First-principles data

CsSrCO3F (P-6m2); DFT-LDA (remark: doubtful: it includes the strain energy of another functional's geometry); formation energy per atom -2.70 eV per atom
TaMo3Se7Te (P3m1), at p = 3 GPa; HSE06+D3(BJ); computed energy band gap 0.00 eV
Y4O4IBr3 (Cm); MACE-MPA-0+D3(BJ) (machine-learned potential); formation energy per atom -3.14 eV per atom
TiNbCu intermetallic (P4/nmm); vdW-DF2; D(E) averaged from about 0.2 eV below to about 0.2 eV above E_F 0.998 states/eV per atom
w-BN, ε_biax = -1% in the (11-20) plane; HSE; computed direct gap E_g,dir 9.914 eV; vs measured: BN (hexagonal (h-BN), P63/mmc): smallest direct gap 6.4 eV (film, 300 K, photocurrent spectroscopy)
tetragonal scheelite BiVO4, ε_biax = +1.5% in the (110) plane; mBEEF; computed direct gap E_g,dir 2.491 eV
CaNi2Si (P63/mmc); GGA-PBEsol; D(E) averaged from about 0.2 eV below to about 0.2 eV above E_F 0.560 states/eV per atom
Ir3Si (iridium silicide) (P4/mmm); HSE; θ_D from the mean sound velocity 351.3 K
monoclinic CaC2-II; GGA-PBEsol; atomic volume 15.5 Å³ per atom; vs measured: CaC2 (P-1): volume 16.32 Å³/atom (diffraction)
Cs2Al2As2S (C2/m); r²SCAN; atomic volume 29.6 Å³ per atom
HfTiN2O (I4mm); MS0; atomic volume 15.6 Å³ per atom
CaBa3 intermetallic (Fm-3m); PET-OMAD-S (machine-learned potential); frequency of the lowest Γ-point optical mode (negative values denote imaginary frequencies) 67.80 cm-1
RhCu intermetallic (I41/amd); GGA-PBEsol; θ_D from the mean sound velocity 391.2 K
Ba3InO (barium indium oxide) (Pm-3m); LDA+U; Poisson's ratio from the Hill-averaged bulk and shear moduli 0.303; polycrystalline longitudinal elastic wave velocity v_l 3.338 km s⁻¹; polycrystalline transverse sound velocity 1.775 km s⁻¹; θ_D from the mean sound velocity 188.9 K
In2GaF5 (indium gallium fluoride) (I4mm), +1% [110] uniaxial strain; r2SCAN+rVV10; average transverse strain -0.396 %
Ba3PtO4 (I4/mmm), +1% biaxial strain in the (001) plane; r2SCAN+SOC; E_strain 3.420 meV atom⁻¹; mean in-plane stress (negative in compression) 2.950 GPa
Sc3In2YN6 (scandium indium yttrium nitride) (P2/m); GGA-PBEsol (remark: doubtful); static k value 79.2
Ti2Zr4N3 (titanium zirconium nitride) (Cm); PET-OMAD-S (machine-learned potential); atomic volume 14.3 Å³ per atom
CsBeAs (C2/m); GGA-PBEsol; incompressibility 25 GPa
LuScTa2O8 (I-4m2); r²SCAN; electron effective mass m* 1.22 mₑ
Nb5Cr intermetallic (Cmmm), at p = 10 GPa; GGA-PBEsol; frequency of the lowest Γ-point optical mode (negative values denote imaginary frequencies) 129.4 cm-1
LaGaOS2 (Pca21); HSE; computed direct gap E_g,dir 3.587 eV; vs measured: LaGaOS2 (Pbcm): band gap 3.0 eV (diffuse reflectance)
V5Ni intermetallic (Cmmm); r²SCAN (remark: without LO-TO splitting); highest optical phonon frequency at Γ 306 cm-1
Au3CuAg2 intermetallic (C2/m); PET-MAD-S 1.6 (machine-learned potential); atomic volume 16.6 Å³ per atom